At the r2SCAN+rVV10 level, Sb3YZn3 in P6_3/mmc, No. 194 shows a V/N of 25.8 Å³/atom.

At the MACE-MPA-0 (machine-learned potential) level, S2Sc3Se2 in C2/m, No. 12 (+2% biaxial strain in the (001) plane) shows a lowest Γ-point phonon frequency excluding acoustic modes (imaginary reported as negative) of 82.47 cm-1.

At the HSE level, AlN4Sc3 in Pm-3m, No. 221 (at 8 GPa) shows a V/N of 10.4 Å³/atom.

At the SG4 level, BeZn3S2Se2 in R3m shows an average electronic part of the relative permittivity of 6.416, a direction-averaged n(0) of 2.533 and a Δn (n_e − n_o) of 0.010.

At the HSE level, mercury(II) sulfide in P4_2/mnm, No. 136 shows a V/N of 27.4 Å³/atom. When HgS (F-43m) is measured, the volume is 25.05 Å³/atom (diffraction).

According to HSE, Ag2CdSiS3Se in Cm has a lowest Γ-point phonon frequency excluding acoustic modes (imaginary reported as negative) of 39.80 cm-1.

According to r2SCAN+rVV10, Ba2CaPbSe4 in P2/m, No. 10 has an E_form of -1.92 eV/atom.

At the LDA level, PbS2Se3Zn4 in R3m, No. 160 shows an electron effective mass m* of 0.90 m0.

At the EAM (force field) level, NiCuAl2 in Fm-3m shows a V/N of 13.7 Å³/atom.

At the HSE level, CN5V6 in Amm2, No. 38 shows a V/N of 9.0 Å³/atom.

According to GGA-PBEsol, MgP2 in Pna2_1, No. 33 has an ε_s of 9.7.

At the r2SCAN+D3(BJ) level, BrI2Sc in P2_1/m, No. 11 shows an E_form of -1.76 eV/atom.